Nb2BAs (R3m, #160) by r²SCAN → volume per atom 14.9 Å3/atom
Sr2Bi2ICl (P21/m) by rev-vdW-DF2 → volume per atom 32.7 Å3/atom
Mg11NiCu8Sn10 (R3m, #160), NSP calculation by r²SCAN → volume per atom 20.1 Å3/atom
Zr4CuGe (I422, #97) by r²SCAN → volume per atom 19.6 Å3/atom
LaPdSn3 (I4mm, #107) by r²SCAN+rVV10 → volume per atom 25.4 Å3/atom
PMW (R3, #146) by HSE06 → volume per atom 12.8 Å3/atom [experiment: Pb2MgWO6 (Pnma): volume 12.88 Å³/atom (diffraction)]
In3AsSe2S (Amm2) by HSE06+D3 → volume per atom 28.0 Å3/atom
BaGe4Si2 (Cmcm) by r²SCAN+rVV10 → volume per atom 21.8 Å3/atom
calcium diazide (Fddd, #70) by r²SCAN+rVV10 → volume per atom 12.9 Å3/atom
NaInH4 (Cmcm, #63) by r²SCAN+rVV10 → volume per atom 14.5 Å3/atom
KZr2Te6 (Immm, #71) by r²SCAN+rVV10 → volume per atom 31.2 Å3/atom
Y2Al (Pnma) by PBEsol → volume per atom 25.7 Å3/atom
ordered LiHg0.5Cd0.5 (Fm-3m, #225) by r²SCAN → volume per atom 17.7 Å3/atom
tin difluoride (Cmcm, #63) by rev-vdW-DF2 → volume per atom 18.3 Å3/atom [experiment: SnF2 (P212121): volume 18.11 Å³/atom (diffraction)]
ThCoC (P42/mmc) by r²SCAN → volume per atom 16.6 Å3/atom
SrCo2Ge2 (I4/mmm, #139) by r²SCAN → volume per atom 17.9 Å3/atom